1. ZrHfN2 in #123: PW91 atomic volume 11.9 Å3/atom
2. tetragonal NaNbO3 in P4/mbm, +1% biaxial strain in the (100) plane: PET-OMAD-S+D3(BJ) (machine-learned potential) atomic volume 11.8 Å3/atom [measured: unstrained NaNbO3 (Pbcm): volume 11.88 Å³/atom (diffraction)]
3. CsCl-type MnNi: PBE atomic volume 12.4 Å3/atom [measured: volume 13.23 Å³/atom (diffraction)]
4. ZnHgSe2 in #186: PBEsol atomic volume 25.6 Å3/atom
5. Al3Ga3Cu2 in #115, P = 20 GPa: PET-OMat-S (machine-learned potential) atomic volume 13.0 Å3/atom
6. GaSc3N4 in #187: PET-OMat-S (machine-learned potential) atomic volume 13.1 Å3/atom
7. CuPt-ordered In2PAs in R3m, +1% biaxial strain in the (0001) plane: PBEsol atomic volume 27.0 Å3/atom
8. Ge8S3Se5 in P2/m: PET-OMAD-S (machine-learned potential) atomic volume 20.6 Å3/atom
9. Lu2MnGeTe5 in P3m1: rev-vdW-DF2 atomic volume 29.3 Å3/atom
10. CsLuCuO3 in Imm2: PBE atomic volume 16.3 Å3/atom
11. B1 zirconium mononitride: PBEsol atomic volume 11.8 Å3/atom [measured: volume 11.99 Å³/atom (diffraction)]
12. Hg2SrAs2 in #164: LDA atomic volume 24.5 Å3/atom